KCoZr2F11 (C2/m)
functional: PBE+U
maximum spin magnetic moment on a single atom: 2.820 μB

SbInSe2Te, ultrathin sheet, +1% in-plane biaxial strain
functional: revPBE+D3(BJ)
remark: doubtful
electron affinity χ: 4.8 eV

Sc2CoSiP4 (P-6m2)
functional: PET-OMat-S (machine-learned potential)
formation energy: -0.3 eV per atom

nickel monosilicide (P6_3/mmc)
functional: GFN1-xTB (tight binding)
volume: 16 Å³ per atom
lab value: NiSi (Pnma): volume 12.09 Å³/atom (diffraction)

TiNbV2N4 (P3m1)
functional: PET-OMat-S (machine-learned potential)
second-order elastic constant C44: 82.85 GPa

K2Ni3SnF12 (R-3m)
functional: r²SCAN
maximum spin magnetic moment on a single atom: 1.760 μB

Mn2PdCdSb2 (Pm)
functional: GGA-PBEsol
remark: doubtful: the cells may differ in a second way, such as a distortion that only some of them made, so their differences needn't come from the stated change
calculated density: 8.122 g/cm^3
average distance from each atom to its closest neighbor: 2.667 angstrom
unit-cell edge length a: 6.775 angstrom
unit-cell edge length b: 4.352 angstrom
c-axis lattice parameter: 7.943 angstrom
β angle of the conventional unit cell: 92.31 degrees

MnNi9Si2 (P4/mmm)
functional: GGA-PBE
computed band gap on the k-point mesh, which may exceed the true gap (0 if below 0.1 eV): 0.00 eV

Hf3ZrSe8 (P2/m), (100)-plane biaxial strain: +0.75%
functional: HSE06@PBE
computed VBM–CBM gap: 1.0 eV

SnGe13 (Cm), (010)-plane biaxial strain: -1%
functional: PBE0
computed direct gap Eg,dir: 0.687 eV

potassium cobalt trifluoride (P4/mmm), at 1.5 GPa
functional: SevenNet-0 (machine-learned potential)
volume: 13 Å³ per atom
lab value: KCoF3 (Pm-3m) at ambient pressure: volume 13.49 Å³/atom (diffraction)

GaBP2 (R3m)
functional: GGA-PBE
lowest optical phonon frequency at Γ (imaginary shown as negative): 127.3 cm⁻¹